Computed values

r²SCAN+rVV10 run on pyrochlore Y2Ti2O7 finished: average volume per atom = 11.6 Å³/atom [experiment: volume = 11.70 Å³/atom (293 K, diffraction)]
PBEsol, with the gap widened to HSE06's run on MgZn3Te4 (I-42m, No. 121), carriers: holes finished: high-frequency dielectric constant with the band gap corrected to the HSE06 value = 7.0, static relative permittivity εr with the bandgap opened to match HSE06 = 9.9
Boltzmann equation in r²SCAN run on ZnInGaO4 (P21/m, No. 11), temperature: 300 finished: average κL (r2SCAN, 300 K) = 9.8 W/m-K, lowest principal lattice thermal conductivity at 300 K from the phonon Boltzmann equation with r2SCAN force constants = 7.56 W/m-K, highest-to-lowest directional ratio of lattice thermal conductivity κl at 300 K obtained by solving the BTE with r2SCAN force constants = 1.65, mean ratio of phonon line width to phonon frequency at 300 K (DFT-BTE, r2SCAN) = 2.52 %, relative coherence contribution to the lattice thermal conductivity at 300 K (BTE, r2SCAN) = 4.14 %
r²SCAN, intrinsic part, bands filled at 300 K run on 1T-GeI2 finished: collinear spin Hall conductivity from r2SCAN with spins parallel to the spin current = 1 ħ/e S/cm, σSH (r2SCAN) = -6 ħ/e S/cm
r2SCAN meta-GGA run on CaMnF6 (R-3) finished: E_f = -3.29 eV atom⁻¹
r²SCANh run on Mg3MoO6 (R3, No. 146) finished: high-frequency dielectric constant = 4.01, lowest optical phonon frequency ω_opt(Γ) = 206 cm⁻¹, max. Gamma-point phonon frequency (incl. LO/TO splitting) = 834 cm⁻¹
the Boltzmann equation for a metal (on r²SCAN's electron-phonon coupling, with PBEsol's spin-orbit correction) run on NaSn4Te5 (Immm, No. 71) finished: electron MFP at 300 K (r²SCAN, incl. SOC correction if any) = 3.3 nm, phonon-limited electrical resistivity at 300 K (r2SCAN, including any spin-orbit correction) = 116.99 uOhm cm, electrical resistivity of a square nanowire 8 nm wide at 300 K (r2SCAN, with any SOC correction) = 87.2 uOhm cm, Drude scattering time τ at 300 K = 5.57 fs, r2SCAN electrical resistivity anisotropy ratio (max/min, including any SOC correction) = 3.56, electrical resistivity due to phonon scattering at 300 K in the direction of highest conductivity (r²SCAN plus any spin-orbit coupling correction) = 67.47 uOhm cm
r2SCAN meta-GGA run on Hf5Ge3 (I4/mcm, No. 140), (001) surface finished: surface energy = 1.79 J/m2
HSE06+D3 run on In2Se (P-3m1) finished: E_f = -0.33 eV atom⁻¹
r2SCAN meta-GGA run on TiW4 (C2/m, No. 12), (010) surface finished: surface energy = 3.18 J/m2
r²SCAN+rVV10 run on Cd3ZnSe4 (P-43m, No. 215) finished: phonon thermal conductivity κph in the direction where it is highest, from the Boltzmann equation with r2SCAN at 300 K = 4.99 W/m-K
r²SCAN, by a search for non-collinear orders run on spinel MnCr2O4 finished: net moment μ_net with unconstrained spin directions = 0.20 μB per formula unit
r²SCAN+rVV10 run on GdMnSi (P4/nmm, No. 129) (remark: the magnetic order is undecided) finished: total magnetic moment per atom = 2.62 μ_B/atom [experiment: saturation moment per atom = 1.667 μB (magnetisation)]
r2SCAN meta-GGA run on Cu3Au-type Zr3In finished: photon-energy span of the hyperbolic band = 0.00 eV, chroma in the L*a*b* color space = 3, L* = 80, a* (+ red, − green) = -2, color coordinate b* = 2, smallest eigenvalue of the plasma frequency tensor = 3.74 eV
HSE06 hybrid DFT run on AgCuHgSnS4 (I-4) finished: calculated lowest direct bandgap = 0.83 eV, crystallographic density Dx = 5.55 g/cc, signed distance to the hull of all other phases (positive above) = 4 meV per atom
r2SCAN meta-GGA run on scheelite SrWO4 (I41/a) finished: crystallographic density Dx = 6.33 g/cc, signed distance to the hull of all other phases (positive above) = -118 meV per atom, cohesive energy (E_coh) = 6.39 eV atom⁻¹ [experiment: density = 6.372 g/cm³ (tetragonal, X-ray)]
Boltzmann equation in r²SCAN+U run on Ni4TiGeO8 (F-43m, No. 216) finished: relative contribution of phonon coherences to the lattice thermal conductivity at 300 K (BTE, r2SCAN+U) = 1.70 %, mean relative phonon linewidth at 300 K (BTE, r2SCAN+U) = 1.13 %
r2SCAN meta-GGA run on Er2NCl2 (P-3m1, No. 164) finished: r2SCAN plasma frequency = 3.53 eV, ρ(300 K) for 8 nm × 8 nm wire from r2SCAN = 47.7 uOhm cm, ρph(77 K) from Ziman's resistivity formula = 7.67 uOhm cm, r2SCAN Drude scattering time τ at 300 K = 7.4 fs, r2SCAN phonon-limited TCR at 300 K = 0.386 % per K, resistivity anisotropy ρ_max/ρ_min (r2SCAN) = 96.70
Meep, on r²SCAN run on MgAg3In3 (R3m, No. 160) finished: WGP ER (λ = 365 nm) = 24.0 dB, pass-axis transmittance of the wire grid at 365 nm = 75 %
r2SCAN meta-GGA run on MnPdGe (P-62m, No. 189) finished: average interband ε2 from 800 to 2500 nm = 27.2, mean absorption cross section per unit volume of a small sphere in water at wavelengths from 700 to 1350 nm = 5.558 μm² per μm³, mean absorption cross section per unit volume of a small sphere in water at wavelengths from 400 to 700 nm = 16.5 μm² per μm³
r2SCAN meta-GGA run on La3As2Cl (Immm, No. 71) finished: crystallographic density Dx = 5.82 g/cc, signed distance to the hull of all other phases (positive above) = -7 meV per atom, cohesive energy (E_coh) = 5.07 eV atom⁻¹, DOS at the Fermi level = 0.45 per eV per atom
r2SCAN meta-GGA run on ZnGaAsS (R3m, No. 160) finished: λ (r2SCAN, 0.05 holes/atom) = 0.30, ω_log (r2SCAN, 0.05 holes/atom) = 16.2 meV, Tc (anisotropic, r2SCAN, 0.05 holes/atom) = 0.0 K, r2SCAN superconducting transition temperature at a doping of 0.05 holes per atom = 0.0 K
r2SCAN meta-GGA run on TiOS (P213, No. 198) finished: phonon thermal conductivity κph in the direction where it is highest, from the Boltzmann equation with r2SCAN at 300 K = 9.08 W/m-K
an independent-particle absorption spectrum (r²SCAN, shifted to HSE06's gap) run on KAs (P212121, No. 19) finished: long-wavelength birefringence in the independent-particle approximation = 0.518, polarization-dependent absorption edge shift = 0.44 eV, index of refraction n(λ → ∞) at the independent-particle level = 2.61, ion-clamped dielectric constant within the independent-particle approximation (IPA) = 6.81, calculated optical absorption edge minus bandgap = 0.02 eV
HSE06 hybrid DFT run on zircon (ZrSiO4) finished: calculated lowest direct bandgap = 6.73 eV, calculated band gap including spin-orbit coupling = 6.45 eV [experiment: band gap = 6.5 eV (body-centred tetragonal, approximate experimental value)]
r2SCAN meta-GGA run on NaSc2S3 (C2/m) finished: total magnetic moment per atom = 0.00 μ_B/atom
r²SCAN+rVV10 run on RbSn2Sb2 (C2/m) finished: intermediate principal plasma energy normalized to the largest = 0.46, solar-weighted absorptance of a planar surface = 56 %, daylight transmittance at a film thickness of 10 nm = 32 %, −Re(ε)/Im(ε) at a wavelength of 633 nm = 0.00, reflectance at 633 nm = 45 %, polarization contrast in reflectance at 633 nm = 21 points
r2SCAN meta-GGA run on Tm5Rh4Ge10 (P4/mbm, No. 127), (100) surface finished: work function Φ = 4.21 eV
r²SCAN+U run on Ni18MnO20 (I4/mmm, No. 139) finished: total magnetic moment per atom = 0.08 μ_B/atom
r2SCAN meta-GGA run on HfMoAl6 (P4/mmm, No. 123), (112) surface finished: work function Φ = 4.27 eV
r²SCAN+rVV10 run on Ag2CdSiTe4 (I-4) finished: crystallographic density Dx = 5.80 g/cc, signed distance to the hull of all other phases (positive above) = 6 meV per atom, cohesive energy (E_coh) = 3.00 eV atom⁻¹
r2SCAN meta-GGA run on CaLu2Co9 (R-3m, No. 166) finished: average volume per atom = 14.3 Å³/atom